Cd2PtBa in No. 63 by r2SCAN => Ba 5d partial density of states at the Fermi level per eV per Ba atom 0.74, Pt 5d partial density of states at the Fermi level per eV per Pt atom 0.18, Cd 4d partial density of states at the Fermi level per eV per Cd atom 0.006
GaPd3Li in No. 63 by r2SCAN => unscreened free-carrier plasma energy ħω_p 5.90 eV, lowest of the three principal unscreened plasma energies 5.70 eV, plasmonic quality factor −ε1/ε2 at 633 nm 0.63, solar absorptance of an opaque sample 34 %, light transmittance τv of a 10 nm layer 34 %, bandwidth of hyperbolic dispersion 0.00 eV
RuCrSb6 in No. 12 by r2SCAN+rVV10 => Cr local moment 3.13 μB, Ru local moment 0.04 μB
InMnTa6 in No. 200 by r2SCAN => Ta 5d partial density of states at the Fermi level per eV per Ta atom 0.65, Mn 3d partial density of states at the Fermi level per eV per Mn atom 0.31, In 5s partial density of states at the Fermi level per eV per In atom 0.023, In 5p partial density of states at the Fermi level per eV per In atom 0.12
SnPt2Pd8 in No. 12 by r2SCAN (remark: metallic, and in good metals electrons carry most of the heat) => Pugh's ductility index (B/G) 3.93, speed of longitudinal sound waves 4.41 km s⁻¹, transverse acoustic velocity 1.92 km s⁻¹, mean sound speed 2.17 km s⁻¹, Debye temperature TD 260 K, amorphous limit of the lattice thermal conductivity 0.74 W/(m·K)
Ni10Ga6B in P-31m by r2SCAN => Drude plasma frequency 3.91 eV, Fermi-surface rms average of vF 4.23 ×10⁵ m/s, product of resistivity and mean free path 14.2 ×10⁻¹⁶ Ω m², minimum plasma energy ħω_p 3.75 eV, maximum Drude plasma frequency 4.19 eV, resistivity–mean free path product along the best axis 12.1 ×10⁻¹⁶ Ω m²
PtNi4V in No. 216 by r2SCAN => V local moment -0.49 μB, Ni local moment 0.40 μB, Pt local moment 0.06 μB
VMgB3 in No. 63 by r2SCAN => reflectivity at 450 nm 47 %, reflectivity at 550 nm 48 %, reflectivity at 633 nm 55 %, reflectivity at 650 nm 57 %
HgAg2I4 in No. 82 by HSE06 => theoretical electronic band gap 2.2 eV; vs experimental value: HgAg2I4 (I-4): band gap 2.45 eV (nanostructure, diffuse reflectance)
BiAsF8 in No. 11 by r2SCAN+rVV10 shifted to the HSE06 gap => RI (long-wavelength limit) 1.59, ε_inf 2.52, refractive index n (λ = 589 nm) 1.60, optical anisotropy Δn in the long-wavelength limit 0.026, optical birefringence at 589 nm 0.027, constringence 53
CoPb2TeO6 in No. 148 by r2SCAN+U => shear modulus of elasticity 26.4 GPa, elastic modulus 74.5 GPa, Poisson's ratio (μ) 0.41, density 8.95 g/cm^3, bulk modulus B 138 GPa, universal anisotropy 9.6; vs experimental value: CoPb2TeO6 (cubic, Fm-3m): density 8.994 g/cm³ (single crystal, X-ray density from cell)
Na2MoO2F4·H2O in No. 19 by r2SCAN+rVV10 => formation energy relative to the convex hull 2 meV/atom, crystal binding energy relative to isolated atoms 4.42 eV/atom, density 3.16 g/cm^3
Ag5LiCl8 in No. 82 by r2SCAN => volume 22 Å³/atom
Nb2Cs3Cl9 in No. 194 by r2SCAN+rVV10 => total magnetic moment per atom 0.0 Bohr magnetons per atom
Cu3BaSi2 in No. 12 by r2SCAN => volume 18 Å³/atom
La4GaAl in C2/m by r2SCAN => Drude plasma frequency 2.97 eV, Fermi-surface rms average of vF 3.73 ×10⁵ m/s, product of resistivity and mean free path 22.9 ×10⁻¹⁶ Ω m², minimum plasma energy ħω_p 2.04 eV, maximum Drude plasma frequency 4.05 eV, resistivity–mean free path product along the best axis 13.3 ×10⁻¹⁶ Ω m²